| Crystal | Symmetry | Case | Functional | Volume [Å³ per atom] | expt. |
|---|---|---|---|---|---|
| wurtzite magnesium telluride | P6<sub>3</sub>mc | - | DFT-PBE | 35.1 | volume 32.42 Å³/atom (diffraction) |
| BaCaF<sub>2</sub>Cl<sub>2</sub> | R3m | - | DFT-PBEsol | 23.5 | - |
| Bi3V3N8 | Pm | - | DFT-PBE | 17.5 | - |
| In<sub>3</sub>Ga<sub>2</sub>AlN<sub>6</sub> | P3m1 | +3% [11-20] uniaxial strain | GFN1-xTB (tight binding) | 15.2 | - |
| K4PI | R-3m | - | PET-OMAD-S (machine-learned potential) | 42.7 | - |
| ordered Si<sub>0.5</sub>Ge<sub>0.5</sub> | Amm2 | - | PET-MAD-S 1.6 (machine-learned potential) | 21.4 | - |
| Na<sub>3</sub>ScI<sub>6</sub> | Fm-3m | P = 3 GPa | PET-MAD-S 1.6 (machine-learned potential) | 35.9 | - |
| rock salt sodium fluoride | - | - | MACE-MPA-0 (machine-learned potential) | 13.3 | volume 12.44 Å³/atom (303 K, diffraction) |